Simulation summary

Calculations on ordered GaP0.8Sb0.2 (I-4) with RPBE (remark: doubtful) yield an effective mass of electrons of 0.30 m₀.
Calculations on MnCr3Si4 (R3) (-1.6% biaxial strain in the (0001) plane) with DFT-PBE yield a D(E) averaged from about 0.2 eV below to about 0.2 eV above E_F of 0.974 states/eV per atom and a spin polarization near the Fermi level of 11.64 %.
With optB88-vdW, we obtain for LaMn2SbBi (P3m1) a D(E) averaged from about 0.2 eV below to about 0.2 eV above E_F of 0.614 states/eV per atom, a spin polarization near the Fermi level of 6.12 % and a highest spin moment of any atom of 3.555 μB.
With SevenNet-0 (machine-learned potential), we obtain for Al2BiLaO6 (P-3m1) a C44 of 100.6 GPa and a ν (Hill average) of 0.418.
With DFT (r2SCAN), we obtain for AlB5P6 (P-62m) a theoretical band-gap energy of 0.0 eV.
Calculations on Sn3HfO8 (Pmmm) (+4.5% biaxial strain in the (010) plane) with DFT-PBEsol yield a longest center-to-vertex distance in the Sn coordination polyhedron of 2.182 angstrom and a strain perpendicular to the (010) plane of -1.775 %.
Calculations on ordered Sc0.5Al0.5BN2 (P-6m2) with MACE-MPA-0 (machine-learned potential) (remark: doubtful: it includes the strain energy of another functional's geometry) yield a formation energy of -0.2 eV per atom.
Calculations on a sheet of TaWMoS6 (+1.2% biaxial strain in its plane) with PET-OMAD-S (machine-learned potential) yield a strain energy of 4.076 meV atom⁻¹ and a mean normal membrane stress (tension positive) of 1.818 N/m.
Calculations on a nanosheet of CoCl2 (+2% uniaxial strain in its plane, at right angles to a shortest lattice vector, other dimensions held) with MACE-MPA-0 (machine-learned potential) yield a frequency of the lowest Γ-point optical mode (negative values denote imaginary frequencies) of 138.3 cm-1.
Calculations on Cu5In3O4 (Cm) (-2% biaxial strain in the (010) plane) with DFT-PBEsol yield a V/N of 15 Å³ per atom.
Calculations on ordered ZnS0.5Se0.5 (R3m) with PET-OMAD-S (machine-learned potential) yield a V/N of 21 Å³ per atom.
When MnF2 (P42/mnm) is measured, the volume is 13.11 Å³/atom (diffraction). With DFT-PBE, we obtain for rutile MnF2 (P42/mnm) a V/N of 14 Å³ per atom.
With DFT-PBE, we obtain for AlCo2La2As (P4mm) a V/N of 21 Å³ per atom.
With DFT-PBEsol, we obtain for HfPtSi (F-43m) an effective mass of electrons of 1.05 m₀.
Calculations on B2 MoTa with DFT-PBEsol yield a theoretical band-gap energy of 0.0 eV.
Calculations on Pb3STe2 (Cmmm) with DFT-PBEsol yield a theoretical density of 8.095 g/cm3, a mean nearest-neighbor separation of 3.061 angstrom, a unit cell dimension a of 6.301 angstrom, a unit cell dimension b of 18.79 angstrom and a unit cell dimension c of 6.300 angstrom.